Simulation summary

K3LuCl6 (potassium lutetium chloride) (space group P2_1/c) was studied in DFT-PBE, where its mean atomic volume equals 31.8 Å^3/atom.
Within DFT-r2SCAN, Mg2IrH6 (magnesium iridium hydride) (space group Fm-3m) is found to have a mean atomic volume of 8.0 Å^3/atom.
Within DFT-r2SCAN, FeCo2Ir intermetallic (space group Fm-3m) is found to have a mean atomic volume of 12.4 Å^3/atom.
Within DFT-r2SCAN, Mn3Ru3AlAs2 (manganese ruthenium aluminum arsenide) (space group P-62m) is found to have a mean atomic volume of 14.5 Å^3/atom.
Within r2SCAN+rVV10, TiCCl4F4 (space group P-1) is found to have a mean atomic volume of 19.9 Å^3/atom.
Within DFT-r2SCAN, K2ZnFeO4 (potassium zinc iron oxide) (space group I-4) is found to have a mean atomic volume of 14.7 Å^3/atom.
Within r2SCAN+U+rVV10, RbCr2Cl6 (rubidium chromium chloride) (space group Cm) is found to have a mean atomic volume of 27.8 Å^3/atom.
Within DFT-r2SCAN, SrLu2Ga2O7 (strontium lutetium gallium oxide) (space group I4/mmm) is found to have a mean atomic volume of 11.6 Å^3/atom.
CaMnF5 (calcium manganese fluoride) (space group C2/c) was studied in r2SCAN+U+rVV10, where its mean atomic volume equals 14.3 Å^3/atom. In the lab, CaMnF5 (P2/c) shows a volume of 14.28 Å³/atom (293 K, diffraction).
Within r2SCAN+rVV10, MnF2·2H2O (space group C2/m) is found to have a mean atomic volume of 8.8 Å^3/atom.
silicon(IV) sulfide (SiS2) (space group Pna2_1) was studied in HSE06+D3, where its mean atomic volume equals 20.7 Å^3/atom. As measured, SiS2 (I-42d) has a volume of 21.34 Å³/atom (diffraction).
Rb2Cd2O3 (rubidium cadmium oxide) (space group P2_1/c) was studied in DFT-r2SCAN, where its mean atomic volume equals 19.4 Å^3/atom.
Within r2SCAN+rVV10, AgAu2I3 (silver gold iodide) (space group Cmc2_1) is found to have a mean atomic volume of 32.7 Å^3/atom.
LuPdAu (space group I4mm) was studied in DFT-r2SCAN, where its mean atomic volume equals 19.0 Å^3/atom.
Within DFT-r2SCAN, wurtzite boron monophosphide is found to have a mean atomic volume of 11.7 Å^3/atom. Experimentally, BP (F-43m) has a volume of 11.68 Å³/atom (diffraction).
Within r2SCAN+U, MnCrF6 (manganese chromium fluoride) (space group P-1) is found to have a mean atomic volume of 11.9 Å^3/atom.